Computed values

ordered In₀.₂₅Ga₀.₂₅Al₀.₅N in P4̄2m, #111 by DFT-PBE -> theoretical largest energy gap near the Fermi level 2.235 eV, theoretical E_gap (HOMO-LUMO) 2.235 eV
ZrSn3O8 in Immm, neutral O vacancy (site 3 of 3), 24-atom cell by HSE06@PBE -> theoretical largest energy gap near the Fermi level 1.930 eV, theoretical E_gap (HOMO-LUMO) 1.930 eV
HfZrO4 in Pc by r2SCAN+rVV10 -> theoretical largest energy gap near the Fermi level 4.363 eV, theoretical E_gap (HOMO-LUMO) 4.363 eV
Mg₂PCl in P6̄m2, #187 by DFT-HSE06 -> theoretical largest energy gap near the Fermi level 2.034 eV, theoretical E_gap (HOMO-LUMO) 2.034 eV
ordered Zr₀.₅Ti₀.₅PtSn in R3m, #160 by DFT-HSE06 -> theoretical largest energy gap near the Fermi level 1.308 eV, theoretical E_gap (HOMO-LUMO) 1.308 eV
Zn4SnSiO8 in F-43m, neutral H interstitial, 28-atom cell by DFT-r2SCAN -> theoretical largest energy gap near the Fermi level 1.728 eV, theoretical E_gap (HOMO-LUMO) 0.000 eV
B1 CaTe, neutral Ca vacancy, 32-atom cell by PBE+D3 -> theoretical largest energy gap near the Fermi level 1.864 eV, theoretical E_gap (HOMO-LUMO) 0.000 eV [measured: undoped CaTe (Fm-3m): optical gap 4.1 eV]
HfSi2N4 in Pm, Ga substituting for Si (site 4 of 4), 25% Ga by DFT (LDA) (remark: doubtful) -> theoretical largest energy gap near the Fermi level 2.215 eV
RbCs₅Cl₆ in P3̄m1, #164, neutral Cs vacancy (site 1 of 3), 36-atom cell by DFT-HSE06 -> theoretical largest energy gap near the Fermi level 6.199 eV, theoretical E_gap (HOMO-LUMO) 0.000 eV, cell spin magnetic moment 1 Bohr magnetons, largest local magnetic moment (spin contribution) 0.137 Bohr magnetons
PbSi2N4 in I-42d by LAK (remark: doubtful) -> theoretical largest energy gap near the Fermi level 1.268 eV
laffittite (HgAgAsS₃), neutral Hg vacancy, 36-atom cell by PBE+D3(BJ) -> theoretical largest energy gap near the Fermi level 1.347 eV, theoretical E_gap (HOMO-LUMO) 0.000 eV [measured: undoped HgAgAsS3 (Cc): optical gap 1.9 eV (at an unstated temperature)]
ScIn3AlN5 in R3m, C substituting for N (site 5 of 5), 1 in 15 by DFT-PBEsol -> theoretical largest energy gap near the Fermi level 0.459 eV, theoretical E_gap (HOMO-LUMO) 0.000 eV
ordered MoSe₁.₅Te₀.₅ in P3m1, #156, vanadium-on-Mo substitution (next to 3 Se and 3 Te), 1 in 8 by rVV10 -> theoretical largest energy gap near the Fermi level 0.321 eV, theoretical E_gap (HOMO-LUMO) 0.000 eV [measured: MoSe1.5Te0.5 (alloy, P63/mmc): optical gap 1.42 eV (1 layer, photoluminescence peak)]
AlIn₂As₃ in I4̄m2, #119 by HSE06@PBE -> theoretical largest energy gap near the Fermi level 0.918 eV, theoretical E_gap (HOMO-LUMO) 0.918 eV
theta-Al2O3 in C2/m, neutral Al vacancy (6-fold site), 30-atom cell by DFT-PBE -> theoretical largest energy gap near the Fermi level 4.602 eV, theoretical E_gap (HOMO-LUMO) 0.000 eV [measured: undoped Al2O3 (θ, C2/m): band gap 7.4 eV]
stannite SnZnCu₂S₄ by DFT-r2SCAN -> theoretical largest energy gap near the Fermi level 0.352 eV, theoretical E_gap (HOMO-LUMO) 0.352 eV
Al₂Se₃ in Cc, #9, Sb-on-Se substitution (site 1 of 3), 5.56% Sb by HSE03 (remark: doubtful: a missing or small moment may come from starting with too little spin, or none) -> theoretical largest energy gap near the Fermi level 1.037 eV, theoretical E_gap (HOMO-LUMO) 0.000 eV, cell spin magnetic moment 0.000 Bohr magnetons, largest local magnetic moment (spin contribution) 0.000 Bohr magnetons [measured: undoped Al2Se3 (Cc): band gap 3.1 eV]
ordered YSc₀.₅In₀.₅N₂ in R3m, #160, neutral N vacancy (next to 6 Y), 32-atom cell by DFT-PBE -> theoretical largest energy gap near the Fermi level 0.514 eV, theoretical E_gap (HOMO-LUMO) 0.000 eV
ordered AlTa₀.₅Nb₀.₅O₄ in Pnc2, #30 by PBE0 -> theoretical largest energy gap near the Fermi level 5.283 eV, theoretical E_gap (HOMO-LUMO) 5.283 eV
In3Al2PAs4 in Cm by WC -> theoretical largest energy gap near the Fermi level 0.235 eV, theoretical E_gap (HOMO-LUMO) 0.235 eV
YNbO4 in P2/c by SCAN -> theoretical largest energy gap near the Fermi level 3.836 eV, theoretical E_gap (HOMO-LUMO) 3.836 eV [measured: YNbO4 (C2/c): optical gap 4.4 eV (at an unstated temperature, from Tauc plots of transmittance, on a single crystal)]
InAlP2 in P-4m2, Pb substituting for In, 1 in 8 by DFT-HSE06 -> theoretical largest energy gap near the Fermi level 1.010 eV, theoretical E_gap (HOMO-LUMO) 0.000 eV [measured: Al0.5In0.5P (alloy, F-43m): smallest direct gap 2.61 eV (film, 6e+17 carriers per cm³, p-type cladding layer in laser structure, photoreflectance)]
SnS2, neutral Sn-on-S antisite in a sheet, 36-atom cell by DFT-PBE -> theoretical largest energy gap near the Fermi level 0.637 eV, theoretical E_gap (HOMO-LUMO) 0.637 eV
AlGa₄InN₆ in P3m1, #156 by DFT-PBE -> theoretical largest energy gap near the Fermi level 1.072 eV, theoretical E_gap (HOMO-LUMO) 1.072 eV